With r²SCAN+rVV10, we obtain for monoclinic Rb₂Y₂NpSe₆ (No. 12) a shear modulus of 19.2 GPa, a Young's modulus of 48.2 GPa, a Poisson ratio of 0.25, a density of 4.90 g/cm³, a hydrostatic bulk modulus of 31.5 GPa and a universal anisotropy index of 0.85.
With DFT (r2SCAN), we obtain for LiAlSi2O6 (C2/c) a shear modulus of 85.4 GPa, a Young's modulus of 215 GPa, a Poisson ratio of 0.26, a density of 3.17 g/cm³, a hydrostatic bulk modulus of 146 GPa and a universal anisotropy index of 0.38. In experiments on it, the shear modulus is 72 GPa (spodumene, single crystal, 298 K, isotropic aggregate value), the Poisson's ratio is 0.26 (spodumene, isotropic Voigt-Reuss-Hill average from single-crystal elastic constants), the density is 3.18 g/cm³ (spodumene, specific gravity) and the bulk modulus is 144 GPa (spodumene HT-C2/c). In experiments on LiAlSi2O6 (keatite type, P41212), the Young's modulus is 118 GPa (ceramic).
Calculations on monoclinic SrWO₄ (No. 14) with DFT (r2SCAN) yield a shear modulus of 23.3 GPa, a Young's modulus of 61.1 GPa, a Poisson ratio of 0.31, a density of 5.92 g/cm³, a hydrostatic bulk modulus of 54.1 GPa and a universal anisotropy index of 1.6. Measurements on SrWO4 (scheelite, I41/a) find a density of 6.354 g/cm³ and a bulk modulus of 63 GPa (powder, ADXRD in diamond-anvil cell).
Calculations on ScAlF6 (Fm-3m) with DFT (r2SCAN) yield a shear modulus of 57.2 GPa, a Young's modulus of 147 GPa, a Poisson ratio of 0.29, a density of 2.78 g/cm³, a hydrostatic bulk modulus of 115 GPa and a universal anisotropy index of 2.9.
Calculations on alpha-Si₃N₄ with DFT (r2SCAN) yield a shear modulus of 145 GPa, a Young's modulus of 362 GPa, a Poisson ratio of 0.25, a density of 3.19 g/cm³, a hydrostatic bulk modulus of 240 GPa and a universal anisotropy index of 0.08. As measured, Si3N4 (P31c) has a Young's modulus of 320 GPa (α, ceramic), a Poisson's ratio of 0.24 (α, hexagonal, ceramic), a density of 3.2 g/cm³ (α, ceramic, hot pressed) and a bulk modulus of 228.5 GPa (powder, 295 K, X-ray diffraction under static compression to 48 GPa). As measured, Si3N4 (phase not stated) has a shear modulus of 123 GPa (isotropic average).
Calculations on MnFe(BO3)2 (P-1) with r²SCAN+U yield a shear modulus of 92.5 GPa, a Young's modulus of 236 GPa, a Poisson ratio of 0.28, a density of 4.20 g/cm³, a hydrostatic bulk modulus of 168 GPa and a universal anisotropy index of 0.67.
Calculations on monoclinic CrV₂Te₃Se (No. 8) with DFT (r2SCAN) yield a shear modulus of 36.2 GPa, a Young's modulus of 90.7 GPa, a Poisson ratio of 0.25, a density of 6.22 g/cm³, a hydrostatic bulk modulus of 60.5 GPa and a universal anisotropy index of 0.44.
With DFT (r2SCAN), we obtain for monoclinic Ag₅F (No. 8) a shear modulus of 17.8 GPa, a Young's modulus of 50.0 GPa, a Poisson ratio of 0.41, a density of 9.41 g/cm³, a hydrostatic bulk modulus of 88.2 GPa and a universal anisotropy index of 1.7.
With DFT (r2SCAN), we obtain for tetragonal Ni₄AgZn₅ (No. 123) a shear modulus of 54.1 GPa, a Young's modulus of 145 GPa, a Poisson ratio of 0.34, a density of 8.99 g/cm³, a hydrostatic bulk modulus of 149 GPa and a universal anisotropy index of 2.3.
With DFT (r2SCAN), we obtain for Sc6GeSe5 (C2/m) a shear modulus of 50.3 GPa, a Young's modulus of 126 GPa, a Poisson ratio of 0.25, a density of 4.96 g/cm³, a hydrostatic bulk modulus of 83.6 GPa and a universal anisotropy index of 0.72.
Calculations on monoclinic Sr₆AlMo₃O₁₄ (No. 5) with r²SCAN+U yield a shear modulus of 75.4 GPa, a Young's modulus of 193 GPa, a Poisson ratio of 0.28, a density of 5.57 g/cm³, a hydrostatic bulk modulus of 147 GPa and a universal anisotropy index of 0.15.
With DFT (r2SCAN), we obtain for tetragonal Ca₂MgPd₄Sb₃ (No. 115) a shear modulus of 18.4 GPa, a Young's modulus of 51.5 GPa, a Poisson ratio of 0.40, a density of 6.82 g/cm³, a hydrostatic bulk modulus of 81.0 GPa and a universal anisotropy index of 0.74.
Calculations on CuC3N3H4Cl (P-1) with r²SCAN+rVV10 yield a shear modulus of 10.8 GPa, a Young's modulus of 28.2 GPa, a Poisson ratio of 0.31, a density of 2.33 g/cm³, a hydrostatic bulk modulus of 15.0 GPa and a universal anisotropy index of 13.
With DFT (r2SCAN), we obtain for tetragonal Mo₃P (No. 121) a shear modulus of 107 GPa, a Young's modulus of 284 GPa, a Poisson ratio of 0.32, a density of 9.16 g/cm³, a hydrostatic bulk modulus of 270 GPa and a universal anisotropy index of 0.12. As measured, it has a density of 9.14 g/cm³ (tetragonal).
Calculations on tetragonal Ta₂Fe (No. 139) with DFT (r2SCAN) yield a shear modulus of 84.7 GPa, a Young's modulus of 224 GPa, a Poisson ratio of 0.32, a density of 14.7 g/cm³, a hydrostatic bulk modulus of 207 GPa and a universal anisotropy index of 0.14.
Calculations on Mn3C (Pnma) with DFT (r2SCAN) yield a shear modulus of 86.0 GPa, a Young's modulus of 207 GPa, a Poisson ratio of 0.20, a density of 6.84 g/cm³, a hydrostatic bulk modulus of 114 GPa and a universal anisotropy index of 0.95. In experiments on Mn3C (Pnma), the density is 7.53 g/cm³ (X-ray).
With r²SCAN+U, we obtain for double perovskite NaHoNiWO₆ a shear modulus of 73.0 GPa, a Young's modulus of 189 GPa, a Poisson ratio of 0.29, a density of 7.77 g/cm³, a hydrostatic bulk modulus of 152 GPa and a universal anisotropy index of 0.05.
Calculations on monoclinic TiV₂W₂ (No. 11) with DFT (r2SCAN) yield a shear modulus of 66.4 GPa, a Young's modulus of 179 GPa, a Poisson ratio of 0.34, a density of 11.5 g/cm³, a hydrostatic bulk modulus of 191 GPa and a universal anisotropy index of 0.38.
Calculations on triclinic C₁₂H₂₀N₁₀O₆Zn (No. 2) with r²SCAN+rVV10 yield a shear modulus of 7.3 GPa, a Young's modulus of 20.0 GPa, a Poisson ratio of 0.36, a density of 1.70 g/cm³, a hydrostatic bulk modulus of 15.0 GPa and a universal anisotropy index of 12.
Calculations on tetragonal ScTiGa₂ (No. 123) with DFT (r2SCAN) yield a shear modulus of 60.2 GPa, a Young's modulus of 151 GPa, a Poisson ratio of 0.25, a density of 5.71 g/cm³, a hydrostatic bulk modulus of 102 GPa and a universal anisotropy index of 0.88.
With DFT (r2SCAN), we obtain for AuAl (P21/m) a shear modulus of 40.0 GPa, a Young's modulus of 108 GPa, a Poisson ratio of 0.35, a density of 10.9 g/cm³, a hydrostatic bulk modulus of 109 GPa and a universal anisotropy index of 2.9. When it is measured, the density is 11 g/cm³ (distorted MnP (B31) type, X-ray density, Guinier X-ray diffraction).
With DFT (r2SCAN), we obtain for orthorhombic Sc₆CuGa₅ (No. 65) a shear modulus of 42.8 GPa, a Young's modulus of 110 GPa, a Poisson ratio of 0.29, a density of 5.13 g/cm³, a hydrostatic bulk modulus of 86.4 GPa and a universal anisotropy index of 3.1.
With DFT (r2SCAN), we obtain for orthorhombic CaYAuSi₃ (No. 69) a shear modulus of 59.4 GPa, a Young's modulus of 146 GPa, a Poisson ratio of 0.23, a density of 5.58 g/cm³, a hydrostatic bulk modulus of 86.3 GPa and a universal anisotropy index of 0.38.
With DFT (r2SCAN), we obtain for tetragonal Rh₄ZnAl₅ (No. 123) a shear modulus of 85.3 GPa, a Young's modulus of 221 GPa, a Poisson ratio of 0.29, a density of 7.53 g/cm³, a hydrostatic bulk modulus of 177 GPa and a universal anisotropy index of 0.35.
Calculations on tetragonal SmSF (No. 129) with DFT (r2SCAN) yield a shear modulus of 58.4 GPa, a Young's modulus of 149 GPa, a Poisson ratio of 0.28, a density of 6.47 g/cm³, a hydrostatic bulk modulus of 112 GPa and a universal anisotropy index of 0.12. When SmSF (P4/nmm) is measured, the density is 6.49 g/cm³ (tetragonal PbFCl type, X-ray density).
Calculations on monoclinic KHTeOF₄ (No. 4) with DFT (r2SCAN) yield a shear modulus of 8.9 GPa, a Young's modulus of 23.2 GPa, a Poisson ratio of 0.31, a density of 3.50 g/cm³, a hydrostatic bulk modulus of 19.7 GPa and a universal anisotropy index of 0.76.
With DFT (r2SCAN), we obtain for hexagonal AuZn₅ (No. 189) a shear modulus of 55.2 GPa, a Young's modulus of 142 GPa, a Poisson ratio of 0.29, a density of 9.99 g/cm³, a hydrostatic bulk modulus of 112 GPa and a universal anisotropy index of 0.09.
With r²SCAN+rVV10, we obtain for BaGa2Te2Se2 (Cccm) a shear modulus of 16.8 GPa, a Young's modulus of 42.2 GPa, a Poisson ratio of 0.25, a density of 5.09 g/cm³, a hydrostatic bulk modulus of 28.1 GPa and a universal anisotropy index of 0.41.
Calculations on tetragonal Y₅Mg₄Zr (No. 123) with DFT (r2SCAN) yield a shear modulus of 26.0 GPa, a Young's modulus of 65.6 GPa, a Poisson ratio of 0.26, a density of 3.77 g/cm³, a hydrostatic bulk modulus of 45.8 GPa and a universal anisotropy index of 2.8.
With DFT (r2SCAN), we obtain for tetragonal SmRh₄B₄ (No. 137) a shear modulus of 103 GPa, a Young's modulus of 271 GPa, a Poisson ratio of 0.31, a density of 9.49 g/cm³, a hydrostatic bulk modulus of 240 GPa and a universal anisotropy index of 0.42.
Calculations on monoclinic Ca₂RhTaO₆ (No. 14) with DFT (r2SCAN) yield a shear modulus of 90.7 GPa, a Young's modulus of 234 GPa, a Poisson ratio of 0.29, a density of 6.52 g/cm³, a hydrostatic bulk modulus of 188 GPa and a universal anisotropy index of 0.65.
With DFT (r2SCAN), we obtain for tetragonal SrNiPtGe₂ (No. 119) a shear modulus of 32.5 GPa, a Young's modulus of 86.0 GPa, a Poisson ratio of 0.32, a density of 8.53 g/cm³, a hydrostatic bulk modulus of 80.0 GPa and a universal anisotropy index of 1.0.